crystal & symmetry & method & remark & highest-frequency Γ mode without LO–TO splitting [cm⁻¹] & experiment \\
\hline
SrZrSi$_2$O$_7$ & P2$_1$/c & r²SCAN & without LO-TO splitting & 1105 & - \\
Pb$_2$InI$_5$ & I4/mcm & r2SCAN+rVV10 & without LO-TO splitting & 114 & - \\
NH$_4$CdCl$_3$ & Pnma & r2SCAN+rVV10 & has imaginary modes; without LO-TO splitting & 3429 & - \\
LiInF$_4$ & Pbcn & r²SCAN & without LO-TO splitting & 572 & - \\
N$_2$TeS$_2$ & C2/m & r2SCAN+rVV10 & without LO-TO splitting & 2400 & - \\
Rb$_2$Cd(SeO$_3$)$_2$ & R$\bar{3}$m & r²SCAN & without LO-TO splitting & 812 & - \\
lanthanum tungsten nitride & Amm2 & r²SCAN & has imaginary modes; without LO-TO splitting & 956 & - \\
V$_2$P$_4$S$_{13}$ & P$\bar{1}$ & r2SCAN+rVV10 & without LO-TO splitting & 647 & - \\
ZnGeAsP & R3m & r²SCAN & without LO-TO splitting & 380 & - \\
Ba$_2$Ag$_2$SeS$_2$ & C2/m & r2SCAN+rVV10 & without LO-TO splitting & 240 & - \\
Fe$_5$O$_8$ & C2/m & r2SCAN+U & without LO-TO splitting & 732 & - \\
Nd$_3$NiAlS$_7$ & P6$_3$ & r²SCAN & without LO-TO splitting & 479 & - \\
CaAuIn & Pnma & r²SCAN & without LO-TO splitting & 189 & - \\
CaMg2Ti2O7 & Cmc21 & r²SCAN & without LO-TO splitting & 775 & - \\
CuIn5Se8 & P-42m & r2SCAN+rVV10 & without LO-TO splitting & 235 & - \\
CuNbO$_3$ & Pnma & r²SCAN & has imaginary modes; without LO-TO splitting & 800 & - \\
TiFeRuSi & F$\bar{4}$3m & r²SCAN & without LO-TO splitting & 323 & - \\
Ca3La3(BO3)5 & P63mc & r²SCAN & without LO-TO splitting & 1341 & - \\
cadmium germanium nitride & I$\bar{4}$2d & r²SCAN & without LO-TO splitting & 785 & - \\
zircon-type yttrium orthoarsenate & - & r²SCAN & without LO-TO splitting & 887 & highest zone-centre phonon 888 cm⁻¹ (powder, Raman) \\
PbSe2O5 & P21/c & r²SCAN & without LO-TO splitting & 864 & - \\
vanadium(IV) oxide & P$\bar{1}$ & r2SCAN+U & without LO-TO splitting & 879 & VO2 (low-temperature phase, P21/c): highest zone-centre phonon 710 cm⁻¹ (infrared-active, E perpendicular to a_m, infrared spectroscopy) \\
YAg3F6 & R-3c & r²SCAN & has imaginary modes; without LO-TO splitting & 490 & - \\
double perovskite Na$_2$LiAlH$_6$ & - & r²SCAN & has imaginary modes; without LO-TO splitting & 1702 & - \\
O6RuScSr2 & #225 & r²SCAN & has imaginary modes; without LO-TO splitting & 830 & - \\
double perovskite LiSr$_2$ReO$_6$ & I4/m & r²SCAN & without LO-TO splitting & 836 & - \\
IrSbTe & P213 & r²SCAN & without LO-TO splitting & 207 & - \\
neodymium tin oxide & Fd$\bar{3}$m & r²SCAN & without LO-TO splitting & 708 & highest zone-centre phonon 720 cm⁻¹ (Raman) \\
Sr$_4$Zr$_4$O$_{11}$ & P1 & r²SCAN & without LO-TO splitting & 781 & - \\
Sr$_2$AuAs & Fm$\bar{3}$m & r2SCAN+rVV10 & without LO-TO splitting & 130 & - \\
barium copper niobate & C2/m & r²SCAN & without LO-TO splitting & 787 & - \\
Cu2CoSiS4 & I-42m & r²SCAN & without LO-TO splitting & 489 & - \\